Simulation summary

Within DFT (r2SCAN), In2La [Imma] is found to have a plasma frequency of 2.84 eV, an rms band velocity at the Fermi level of 4.55 ×10⁵ m/s, an electrical resistivity times electron MFP of 29.6 ×10⁻¹⁶ Ω m², a smallest intraband plasma frequency of 2.65 eV, a maximum plasma frequency of 3.10 eV and a ρλ along the most favorable axis of 28.4 ×10⁻¹⁶ Ω m². Within r²SCAN+rVV10, Au4Sb2Te3 [C2/m] is found to have a plasma frequency of 5.25 eV, an rms band velocity at the Fermi level of 7.38 ×10⁵ m/s, an electrical resistivity times electron MFP of 14.2 ×10⁻¹⁶ Ω m², a smallest intraband plasma frequency of 4.57 eV, a maximum plasma frequency of 5.62 eV and a ρλ along the most favorable axis of 12.5 ×10⁻¹⁶ Ω m². ZnY6Se2S3 [C2/m] was studied in DFT (r2SCAN), where its plasma frequency equals 3.20 eV, its rms band velocity at the Fermi level equals 5.12 ×10⁵ m/s, its electrical resistivity times electron MFP equals 25.4 ×10⁻¹⁶ Ω m², its smallest intraband plasma frequency equals 3.18 eV, its maximum plasma frequency equals 3.23 eV and its ρλ along the most favorable axis equals 24.9 ×10⁻¹⁶ Ω m². Co3Cr3B8 [Pmm2] was studied in DFT (r2SCAN), where its plasma frequency equals 2.52 eV, its rms band velocity at the Fermi level equals 2.23 ×10⁵ m/s, its electrical resistivity times electron MFP equals 18.8 ×10⁻¹⁶ Ω m², its smallest intraband plasma frequency equals 1.62 eV, its maximum plasma frequency equals 2.89 eV and its ρλ along the most favorable axis equals 13.2 ×10⁻¹⁶ Ω m². Within DFT (r2SCAN), ZnTiY2As2O2 [P-4m2] is found to have a plasma frequency of 2.48 eV, an rms band velocity at the Fermi level of 3.27 ×10⁵ m/s, an electrical resistivity times electron MFP of 27.5 ×10⁻¹⁶ Ω m², a smallest intraband plasma frequency of 0.60 eV, a maximum plasma frequency of 3.00 eV and a ρλ along the most favorable axis of 18.8 ×10⁻¹⁶ Ω m². tricopper silicide [Pm-3m] was studied in DFT (r2SCAN), where its plasma frequency equals 8.33 eV, its rms band velocity at the Fermi level equals 10.7 ×10⁵ m/s and its electrical resistivity times electron MFP equals 7.77 ×10⁻¹⁶ Ω m². Within DFT (r2SCAN), Hf3TiAl8 [R3m] is found to have a plasma frequency of 1.92 eV, an rms band velocity at the Fermi level of 3.39 ×10⁵ m/s, an electrical resistivity times electron MFP of 53.7 ×10⁻¹⁶ Ω m², a smallest intraband plasma frequency of 1.91 eV, a maximum plasma frequency of 1.92 eV and a ρλ along the most favorable axis of 53.4 ×10⁻¹⁶ Ω m². ZnPtTi2 [I4/mmm] was studied in DFT (r2SCAN), where its plasma frequency equals 5.31 eV, its rms band velocity at the Fermi level equals 4.85 ×10⁵ m/s, its electrical resistivity times electron MFP equals 8.99 ×10⁻¹⁶ Ω m², its smallest intraband plasma frequency equals 5.22 eV, its maximum plasma frequency equals 5.50 eV and its ρλ along the most favorable axis equals 8.59 ×10⁻¹⁶ Ω m². Within DFT (r2SCAN), EuBa5 [Cmmm] is found to have a plasma frequency of 1.68 eV, an rms band velocity at the Fermi level of 2.95 ×10⁵ m/s, an electrical resistivity times electron MFP of 56.2 ×10⁻¹⁶ Ω m², a smallest intraband plasma frequency of 1.27 eV, a maximum plasma frequency of 2.00 eV and a ρλ along the most favorable axis of 38.4 ×10⁻¹⁶ Ω m². Within DFT (r2SCAN), AlFe6Ge [P4/mmm] is found to have a plasma frequency of 5.64 eV, an rms band velocity at the Fermi level of 5.34 ×10⁵ m/s, an electrical resistivity times electron MFP of 10.0 ×10⁻¹⁶ Ω m², a smallest intraband plasma frequency of 5.41 eV, a maximum plasma frequency of 5.75 eV and a ρλ along the most favorable axis of 9.11 ×10⁻¹⁶ Ω m². Within r²SCAN+rVV10, IrSrSb2 [Cmcm] is found to have a plasma frequency of 3.52 eV, an rms band velocity at the Fermi level of 5.38 ×10⁵ m/s, an electrical resistivity times electron MFP of 23.6 ×10⁻¹⁶ Ω m², a smallest intraband plasma frequency of 2.49 eV, a maximum plasma frequency of 4.58 eV and a ρλ along the most favorable axis of 16.2 ×10⁻¹⁶ Ω m². PtNi2 [Pnma] was studied in DFT (r2SCAN), where its plasma frequency equals 5.15 eV, its rms band velocity at the Fermi level equals 3.28 ×10⁵ m/s, its electrical resistivity times electron MFP equals 8.51 ×10⁻¹⁶ Ω m², its smallest intraband plasma frequency equals 4.69 eV, its maximum plasma frequency equals 5.64 eV and its ρλ along the most favorable axis equals 7.18 ×10⁻¹⁶ Ω m². AlCu [Pnma] was studied in DFT (r2SCAN), where its plasma frequency equals 6.74 eV, its rms band velocity at the Fermi level equals 10.7 ×10⁵ m/s, its electrical resistivity times electron MFP equals 12.1 ×10⁻¹⁶ Ω m², its smallest intraband plasma frequency equals 6.53 eV, its maximum plasma frequency equals 7.04 eV and its ρλ along the most favorable axis equals 10.9 ×10⁻¹⁶ Ω m². Within DFT (r2SCAN), Co4ScSb2 [P4_2/mnm] is found to have a plasma frequency of 2.44 eV, an rms band velocity at the Fermi level of 2.63 ×10⁵ m/s, an electrical resistivity times electron MFP of 27.8 ×10⁻¹⁶ Ω m², a smallest intraband plasma frequency of 1.76 eV, a maximum plasma frequency of 3.42 eV and a ρλ along the most favorable axis of 14.7 ×10⁻¹⁶ Ω m². Within DFT (r2SCAN), PdNi3Ti8 [P4/mmm] is found to have a plasma frequency of 4.09 eV, an rms band velocity at the Fermi level of 3.83 ×10⁵ m/s, an electrical resistivity times electron MFP of 11.5 ×10⁻¹⁶ Ω m², a smallest intraband plasma frequency of 3.12 eV, a maximum plasma frequency of 4.50 eV and a ρλ along the most favorable axis of 9.59 ×10⁻¹⁶ Ω m². AlY2 [Cmcm] was studied in DFT (r2SCAN), where its plasma frequency equals 3.35 eV, its rms band velocity at the Fermi level equals 3.79 ×10⁵ m/s, its electrical resistivity times electron MFP equals 17.3 ×10⁻¹⁶ Ω m², its smallest intraband plasma frequency equals 2.51 eV, its maximum plasma frequency equals 3.86 eV and its ρλ along the most favorable axis equals 13.5 ×10⁻¹⁶ Ω m². Within DFT (r2SCAN), RuZr5Sb2 [I4/mcm] is found to have a plasma frequency of 2.45 eV, an rms band velocity at the Fermi level of 2.31 ×10⁵ m/s, an electrical resistivity times electron MFP of 21.0 ×10⁻¹⁶ Ω m², a smallest intraband plasma frequency of 2.28 eV, a maximum plasma frequency of 2.75 eV and a ρλ along the most favorable axis of 16.3 ×10⁻¹⁶ Ω m². AlNi14Cr [P4/mmm] was studied in DFT (r2SCAN), where its plasma frequency equals 4.03 eV, its rms band velocity at the Fermi level equals 2.75 ×10⁵ m/s, its electrical resistivity times electron MFP equals 10.8 ×10⁻¹⁶ Ω m², its smallest intraband plasma frequency equals 3.34 eV, its maximum plasma frequency equals 4.33 eV and its ρλ along the most favorable axis equals 9.70 ×10⁻¹⁶ Ω m². Within DFT (r2SCAN), Y3LaP4 [Cmmm] is found to have a plasma frequency of 1.13 eV, an rms band velocity at the Fermi level of 4.32 ×10⁵ m/s, an electrical resistivity times electron MFP of 175 ×10⁻¹⁶ Ω m², a smallest intraband plasma frequency of 1.08 eV, a maximum plasma frequency of 1.23 eV and a ρλ along the most favorable axis of 153 ×10⁻¹⁶ Ω m². NaPtPb2 [Cmcm] was studied in DFT (r2SCAN), where its plasma frequency equals 4.33 eV, its rms band velocity at the Fermi level equals 7.29 ×10⁵ m/s, its electrical resistivity times electron MFP equals 20.3 ×10⁻¹⁶ Ω m², its smallest intraband plasma frequency equals 4.09 eV, its maximum plasma frequency equals 4.73 eV and its ρλ along the most favorable axis equals 16.7 ×10⁻¹⁶ Ω m². Within DFT (r2SCAN), Au2RhMg6 [P-3m1] is found to have a plasma frequency of 6.12 eV, an rms band velocity at the Fermi level of 8.76 ×10⁵ m/s, an electrical resistivity times electron MFP of 11.8 ×10⁻¹⁶ Ω m², a smallest intraband plasma frequency of 5.74 eV, a maximum plasma frequency of 6.31 eV and a ρλ along the most favorable axis of 11.2 ×10⁻¹⁶ Ω m². Within DFT (r2SCAN), MgY5 [C2/m] is found to have a plasma frequency of 1.92 eV, an rms band velocity at the Fermi level of 1.76 ×10⁵ m/s, an electrical resistivity times electron MFP of 25.6 ×10⁻¹⁶ Ω m², a smallest intraband plasma frequency of 1.54 eV, a maximum plasma frequency of 2.20 eV and a ρλ along the most favorable axis of 19.3 ×10⁻¹⁶ Ω m². Within DFT (r2SCAN), Sr2AuZnSn2 [P-6m2] is found to have a plasma frequency of 3.36 eV, an rms band velocity at the Fermi level of 5.04 ×10⁵ m/s, an electrical resistivity times electron MFP of 28.0 ×10⁻¹⁶ Ω m², a smallest intraband plasma frequency of 1.03 eV, a maximum plasma frequency of 4.05 eV and a ρλ along the most favorable axis of 20.8 ×10⁻¹⁶ Ω m². Within DFT (r2SCAN), SnRu5Hf4 [P4/mmm] is found to have a plasma frequency of 2.83 eV, an rms band velocity at the Fermi level of 6.28 ×10⁵ m/s, an electrical resistivity times electron MFP of 41.6 ×10⁻¹⁶ Ω m², a smallest intraband plasma frequency of 0.77 eV, a maximum plasma frequency of 3.42 eV and a ρλ along the most favorable axis of 28.5 ×10⁻¹⁶ Ω m². AuCa2Ge [P4/mmm] was studied in DFT (r2SCAN), where its plasma frequency equals 4.47 eV, its rms band velocity at the Fermi level equals 6.61 ×10⁵ m/s, its electrical resistivity times electron MFP equals 18.0 ×10⁻¹⁶ Ω m², its smallest intraband plasma frequency equals 3.43 eV, its maximum plasma frequency equals 6.03 eV and its ρλ along the most favorable axis equals 11.8 ×10⁻¹⁶ Ω m². Sc5Se5S2 [C2/m] was studied in DFT (r2SCAN), where its plasma frequency equals 1.89 eV, its rms band velocity at the Fermi level equals 3.92 ×10⁵ m/s, its electrical resistivity times electron MFP equals 58.0 ×10⁻¹⁶ Ω m², its smallest intraband plasma frequency equals 0.95 eV, its maximum plasma frequency equals 2.80 eV and its ρλ along the most favorable axis equals 27.6 ×10⁻¹⁶ Ω m². Within DFT (r2SCAN), Cu2IrBa [R-3m] is found to have a plasma frequency of 3.75 eV, an rms band velocity at the Fermi level of 4.91 ×10⁵ m/s, an electrical resistivity times electron MFP of 18.2 ×10⁻¹⁶ Ω m², a smallest intraband plasma frequency of 2.36 eV, a maximum plasma frequency of 4.28 eV and a ρλ along the most favorable axis of 13.6 ×10⁻¹⁶ Ω m². Within DFT (r2SCAN), Ga3RhCa3Ge2 [P-62m] is found to have a plasma frequency of 3.81 eV, an rms band velocity at the Fermi level of 4.11 ×10⁵ m/s, an electrical resistivity times electron MFP of 16.7 ×10⁻¹⁶ Ω m², a smallest intraband plasma frequency of 3.23 eV, a maximum plasma frequency of 4.07 eV and a ρλ along the most favorable axis of 16.0 ×10⁻¹⁶ Ω m². hexagonal cupric sulfide was studied in DFT (r2SCAN), where its plasma frequency equals 3.43 eV, its rms band velocity at the Fermi level equals 5.19 ×10⁵ m/s, its electrical resistivity times electron MFP equals 21.9 ×10⁻¹⁶ Ω m², its smallest intraband plasma frequency equals 1.47 eV, its maximum plasma frequency equals 4.07 eV and its ρλ along the most favorable axis equals 15.6 ×10⁻¹⁶ Ω m². In the lab, CuS (P63/mmc) shows a plasma energy of 4.02 eV (nanostructure, Drude fit). Within DFT (r2SCAN), Zr5Sc3 [Pmm2] is found to have a plasma frequency of 2.14 eV, an rms band velocity at the Fermi level of 2.36 ×10⁵ m/s, an electrical resistivity times electron MFP of 28.4 ×10⁻¹⁶ Ω m², a smallest intraband plasma frequency of 1.55 eV, a maximum plasma frequency of 2.80 eV and a ρλ along the most favorable axis of 17.0 ×10⁻¹⁶ Ω m². Ga2CuLa [Cmmm] was studied in DFT (r2SCAN), where its plasma frequency equals 4.58 eV, its rms band velocity at the Fermi level equals 5.04 ×10⁵ m/s, its electrical resistivity times electron MFP equals 12.7 ×10⁻¹⁶ Ω m², its smallest intraband plasma frequency equals 3.67 eV, its maximum plasma frequency equals 5.15 eV and its ρλ along the most favorable axis equals 10.1 ×10⁻¹⁶ Ω m². Within DFT (r2SCAN), ZnPd2Sr3 [Pnma] is found to have a plasma frequency of 1.96 eV, an rms band velocity at the Fermi level of 2.92 ×10⁵ m/s, an electrical resistivity times electron MFP of 40.7 ×10⁻¹⁶ Ω m², a smallest intraband plasma frequency of 1.93 eV, a maximum plasma frequency of 2.02 eV and a ρλ along the most favorable axis of 40.2 ×10⁻¹⁶ Ω m².